DFT results

formula & space group & case & experiment & theory & remark & result \\
\hline
MgLaCoAl$_2$ & #123 & - & - & SevenNet-l3i5 (machine-learned potential) & - & bulk modulus 76 GPa \\
BeZnSi$_2$As$_4$ & #121 & - & - & HSE06 & - & theoretical minimum direct band gap 1.356 eV; reciprocal of the direction-averaged inverse hole effective mass 0.221 m0 \\
BePb$_2$Sn$_3$Te$_6$ & #12 & - & - & r2SCAN & - & ΔE$_f$ -0.25 eV per atom \\
Li2MgSnTe4 & P2/m & - & - & LDA & doubtful: it includes the strain energy of another functional's geometry & ΔE$_f$ -0.60 eV per atom \\
Bi$_2$Pd & #225 & - & Bi2Pd (I4/mmm): volume = 24.46 Å³/atom (diffraction) & PET-OMAD-S (machine-learned potential) & - & mean atomic volume 25.8 Å³/atom \\
InGaPAs & Pmm2 & - & - & GFN1-xTB (tight binding) & - & mean atomic volume 24.7 Å³/atom \\
ZrTiCo$_2$Si$_2$ & #74 & - & - & PBEsol & - & polycrystalline P-wave velocity 7.036 km s⁻¹; polycrystalline transverse sound velocity 3.995 km s⁻¹; Debye temperature Θ$_D$ from the average sound velocity 550.6 K \\
La$_3$ZnCd$_2$ & #123 & - & - & HSE06 & - & C$_{33}$ 63.72 GPa; C$_{44}$ 33.45 GPa; isotropic Poisson ratio (VRH) 0.274; polycrystalline P-wave velocity 3.394 km s⁻¹; polycrystalline transverse sound velocity 1.893 km s⁻¹; Debye temperature Θ$_D$ from the average sound velocity 203.3 K \\
BiRhCl$_6$ & #5 & - & - & HSE06+D3(BJ) & without LO-TO splitting & highest-frequency Γ mode without LO–TO splitting 325 cm-1 \\
In5GaN6 & P3m1 & - & - & r2SCAN & - & mean atomic volume 14.9 Å³/atom \\
Sn$_5$C & #156 & - & - & HSE06 & - & DOS within ~0.2 eV of E$_F$ 0.154 states/eV per atom \\
open-framework Si (Si24) & - & +1.6% uniaxial strain along [010], other dimensions held & - & PBEsol & - & minimum optical phonon frequency ω$_{min}$ at the Γ point (imaginary modes negative) 56.96 cm-1 \\
Ba$_3$Al$_2$MoO$_9$ & #164 & at 2 GPa & - & HSE06 & - & cell length a 5.544 Å; c-axis lattice parameter 6.817 Å; crystallographic density D$_x$ 6.459 g/cm³; average nearest-neighbor distance ⟨d$_{NN}$⟩ 2.068 Å; shortest O–X distance (X in the first shell) 1.867 Å; distance from O to its farthest first-shell neighbor 2.114 Å \\
thortveitite-type Ca$_2$As$_2$O$_7$ & - & - & - & r2SCAN & without LO-TO splitting & highest-frequency Γ mode without LO–TO splitting 933 cm-1 \\
MgPdZn2 & I4/mmm & - & - & PBEsol & - & DOS within ~0.2 eV of E$_F$ 0.223 states/eV per atom; average v$_F$ 10.04 10⁵ m/s; arithmetic mean of the Voigt and Reuss shear moduli 42.73 GPa; E$_{Hill}$ 113.2 GPa; C$_{11}$ 132.4 GPa; C$_{12}$ 114.2 GPa \\
Hf$_2$SnSSe$_5$ & #156 & - & - & HSE06+D3(BJ) & - & theoretical minimum direct band gap 1.685 eV; reciprocal of the direction-averaged inverse hole effective mass 0.293 m0; arithmetic mean of the Voigt and Reuss shear moduli 28.63 GPa; E$_{Hill}$ 70.05 GPa; C$_{11}$ 133.3 GPa; C$_{12}$ 27.98 GPa \\
Mg$_3$ZnAl$_3$Ge$_2$ & #189 & - & - & PBEsol & - & ΔE$_f$ -0.13 eV per atom \\
Ca$_2$MnI$_6$ & #162 & - & - & PBEsol+DMFT & - & largest long-lived d-shell local moment in the paramagnetic state 4.875 μ_B; largest instantaneous d-shell magnetic moment 4.888 μ_B \\
SrCaAlTaO6 & F-43m & - & - & MACE-MPA-0 (machine-learned potential) & - & bulk modulus 166 GPa \\
ScBiO$_3$ & #12 & - & - & PBEsol & - & ΔE$_f$ -2.41 eV per atom \\
TiSiC$_2$ & #115 & - & - & PBEsol on HSE06 bands + spin-orbit coupling & - & orientation-averaged electron mobility at 300 K 971.1 cm2/V·s; electron mobility along the c axis at 300 K 1652 cm2/V·s; μ$_n$ (⊥ stress, avg., 300 K) 1141 cm2/V·s; hole mobility at 300 K averaged over x, y and z 195.2 cm2/V·s; hole mobility within the (001) plane at 300 K 119.7 cm2/V·s; hole mobility μ$_h$ along [001] at 300 K 346.3 cm2/V·s \\
Be$_4$IrAl & #216 & - & - & MS0 & - & reciprocal of the direction-averaged inverse hole effective mass 0.272 m0 \\
CaFeRuGe$_2$ & #119 & - & - & PBEsol & - & DOS within ~0.2 eV of E$_F$ 0.737 states/eV per atom; spin polarisation near the Fermi level -52.13 %; arithmetic mean of the Voigt and Reuss shear moduli 49.45 GPa; E$_{Hill}$ 129.2 GPa; C$_{11}$ 172.9 GPa; C$_{12}$ 74.68 GPa \\
SiC & #136 & - & SiC (3C, F-43m): smallest direct gap = 5.8 eV (X5v-X1c critical point transition, assigned with band calculation, reflectivity) & PBEsol+D3 & - & theoretical minimum direct band gap 2.781 eV \\
VNi$_2$Ga & #123 & - & VNi2Ga (Fm-3m): volume = 12.23 Å³/atom (diffraction) & r2SCAN & - & mean atomic volume 11.8 Å³/atom \\
MgBeZn$_2$Te$_4$ & #160 & - & - & HSE06 & - & ΔE$_f$ -0.65 eV per atom \\
brookite TiO2 & Pbca & -1.6% uniaxial strain along [001] & unstrained TiO2 (Pbca): volume = 10.72 Å³/atom (diffraction) & r2SCAN & - & mean atomic volume 10.7 Å³/atom \\
Ba$_2$TlSbO$_6$ & #87 & - & - & HSE06 & without LO-TO splitting & highest-frequency Γ mode without LO–TO splitting 727 cm-1 \\
MgCd$_4$O$_5$ & #87 & -2% biaxial strain in the (100) plane & - & PBEsol & doubtful: two programs disagree under PBEsol & strain energy per atom 6.887 meV/atom \\
Be$_5$STe$_4$ & #44 & - & - & PBEsol & - & minimum optical phonon frequency ω$_{min}$ at the Γ point (imaginary modes negative) 68.78 cm-1; average high-frequency dielectric constant 7.287; directionally averaged long-wavelength refractive index 2.699 \\
LaNb$_2$Ru$_3$ & #123 & - & - & HSE06 & - & mean atomic volume 17.8 Å³/atom \\
Be$_5$Ti & #191 & - & - & PBEsol+DMFT & - & largest long-lived d-shell local moment in the paramagnetic state 0.202 μ_B; largest instantaneous d-shell magnetic moment 1.745 μ_B; quasi-particle mass in units of the bare band mass 1.197 \\